DFT results

- La₂Si₆O₁₅ (#167): r2SCAN meta-GGA electronic part of the relative permittivity (ε_el) 2.77, minimum optical phonon frequency at q = 0 62 cm-1, highest zone-centre phonon wavenumber with the longitudinal-optical (LO) correction 1221 cm-1
- BaSrSiSe₄ (#4): HSE06 hybrid DFT computed electronic band gap 3.20 eV
- Sb₂O₂BrCl (#2): r2SCAN meta-GGA net spin moment 0.00 Bohr magnetons per atom
- Ga₂S₃ (#44): DD-RSH-CAM with spin-orbit coupling computed electronic band gap 3.15 eV; vs lab value: Ga2S3 (monoclinic, Cc): band gap 3.05 eV (single crystal, 300 K, thermoreflectance)
- LiTc₂B₂ (#127): r2SCAN meta-GGA volume 9.7 Å^3/atom
- InCrF₄ (#123), element: Cr: PBEsol+U+V mean Hubbard parameter U from linear-response calculations 6.22 eV, mean extended Hubbard parameter V for metal–ligand pairs (linear response) 1.43 eV, fraction of d character at the top of the valence band in PBEsol+U+V 4 %
- YRuB₂ (#62): PBEsol, Reuss's bound at 300 K PBEsol Reuss bulk modulus K_R at 300 K 189.3 GPa
- RbK₄Bi₂ (#166): r²SCAN+rVV10 volume 44.2 Å^3/atom